CoBO3 (R-3c) by r2SCAN meta-GGA → K_0 243 GPa
Fe2RuPd (Fm-3m) by r2SCAN meta-GGA → K_0 207 GPa
LiAgSn2F10·2H2O (P1) by r2SCAN meta-GGA → K_0 20 GPa
ScZrS2 (R-3m) by r²SCAN+rVV10 → K_0 127 GPa
ScTi2Se6 (P-31m) by r²SCAN+rVV10 → K_0 39 GPa
Fe2CuAl3 (P4/mmm) by DFT (PBEsol) → K_0 171 GPa
Mg2MnGa2V3O2(PO4)4(OH)F (Pm) by r²SCAN+U → K_0 99 GPa
Mn3B (P42/n) by r2SCAN meta-GGA → K_0 152 GPa
AlBO3 (Pna21) by r2SCAN meta-GGA → K_0 166 GPa [observed: AlBO3 (R-3c): bulk modulus = 207.2 GPa (synchrotron powder XRD in a diamond anvil cell at room temperature)]
HfCrP (Pnma) by r2SCAN meta-GGA → K_0 158 GPa
CoFe3V2O10 (C2) by r²SCAN+U → K_0 130 GPa
Mn2Co3Ga (Cmmm) by r2SCAN meta-GGA → K_0 165 GPa
Fe11O16 (Cmc21) by r²SCAN+U → K_0 176 GPa
SiI3 (R-3) by r2SCAN meta-GGA → K_0 4 GPa
Ca2Al2SiO6(OH)2 (I-42m) by r2SCAN meta-GGA → K_0 98 GPa
MgMo3O6 (Cm) by r2SCAN meta-GGA → K_0 112 GPa
SrY2Te4 (Pnma) by r²SCAN+rVV10 → K_0 45 GPa
BaCa2MnPHF4 (R-3m) by r2SCAN meta-GGA → K_0 62 GPa
Ti6CN2 (P42/mnm) by r2SCAN meta-GGA → K_0 209 GPa
Si2O3F2 (P321) by r2SCAN meta-GGA → K_0 15 GPa
Cs4SnTe4 (P-43m) by r²SCAN+rVV10 → K_0 13 GPa
VO(AsO4) (P4/n) by r²SCAN+rVV10 → K_0 54 GPa
Zr3As2Se4 (Immm) by r²SCAN+D4 → K_0 92 GPa
Bi4O7 (Cmcm) by r2SCAN meta-GGA → K_0 118 GPa [observed: Bi4O7 (P-1): bulk modulus = 101 GPa (synchrotron powder XRD in a diamond anvil cell)]
HfW4C5 (R-3m) by r2SCAN meta-GGA → K_0 366 GPa
Al3MoO6 (R-3) by r²SCAN+U → K_0 237 GPa
CuSiO3 (P21/m) by r²SCAN+U → K_0 75 GPa
Ti3VN4 (P63/mmc), no spin by r2SCAN meta-GGA → K_0 304 GPa
double perovskite Sr2AlTaO6 (Fm-3m) by r2SCAN meta-GGA → K_0 188 GPa
AgBI4 (P-42c) by r2SCAN meta-GGA → K_0 12 GPa
Zr6CoIn2 (P-62m) by r2SCAN meta-GGA → K_0 105 GPa
NiNbO4 (C2/m) by r2SCAN meta-GGA → K_0 171 GPa